Computed values

CrVP2 (P-3m1) by PET-OMat-S (machine-learned potential) (remark: without LO-TO splitting) -> highest zone-center phonon 425 cm⁻¹
Cd2AsBr (P3m1) by r2SCAN+rVV10 (remark: without LO-TO splitting) -> highest zone-center phonon 215 cm⁻¹
hcp Ru (P63/mmc), -3.6% biaxial strain in the (11-20) plane by MACE-MPA-0 (machine-learned potential) (remark: without LO-TO splitting) -> highest zone-center phonon 286 cm⁻¹
Nb2SeC (Imm2) by SevenNet-0 (machine-learned potential) (remark: doubtful: it relaxed to a cell whose proportions differ from the given one's by over 8%; without LO-TO splitting) -> highest zone-center phonon 475 cm⁻¹
vanadium disilicide (VSi2) (I4/mmm) by SevenNet-0 (machine-learned potential) (remark: without LO-TO splitting) -> highest zone-center phonon 364 cm⁻¹
GaIn3As2Sb2 (P-4m2) by PET-OMAD-S (machine-learned potential) (remark: without LO-TO splitting) -> highest zone-center phonon 212 cm⁻¹
ε-dititanium nitride (P42/mnm), uniaxially strained by +1.5% along [100] by GGA-PBE (remark: without LO-TO splitting) -> highest zone-center phonon 626 cm⁻¹
Mo2Se2TeS, sheet, +3% biaxial strain in its plane by CHGNet 0.3.0 (machine-learned potential) (remark: without LO-TO splitting) -> highest zone-center phonon 278 cm⁻¹
tetragonal silver gallium sulfide by GGA-PBEsol (remark: without LO-TO splitting) -> highest zone-center phonon 352 cm⁻¹; vs experimental value: highest zone-centre phonon 368 cm⁻¹ (a transverse E mode)
rock-salt lead telluride (Fm-3m), ε_biax = +2.4% in the (111) plane, all other strains zero by LDA (remark: without LO-TO splitting) -> highest zone-center phonon 32 cm⁻¹; vs experimental value: unstrained PbTe (rocksalt, Fm-3m): highest zone-centre phonon 31.46 cm⁻¹ (296 K, inelastic neutron scattering)
Bi4AlIn3 (P3m1) by RPBE (remark: without LO-TO splitting) -> highest zone-center phonon 253 cm⁻¹
RuCo3Si8 (Cmmm) by MACE-MPA-0 (machine-learned potential) (remark: without LO-TO splitting) -> highest zone-center phonon 359 cm⁻¹
2H-copper gallium oxide by GGA-PBE (remark: without LO-TO splitting) -> highest zone-center phonon 717 cm⁻¹; vs experimental value: CuGaO2 (rhombohedral delafossite, R-3m): highest zone-centre phonon 729 cm⁻¹ (Raman spectroscopy)
ZnHgSeTe (R3m), -1% equibiaxial strain in (10-10) by SevenNet-l3i5 (machine-learned potential) (remark: without LO-TO splitting) -> highest zone-center phonon 165 cm⁻¹
Pb2TiNbSe6 (P-3m1) by GGA-PBE (remark: without LO-TO splitting) -> highest zone-center phonon 287 cm⁻¹
NiRuSi (F-43m) by r²SCAN (remark: without LO-TO splitting) -> highest zone-center phonon 290 cm⁻¹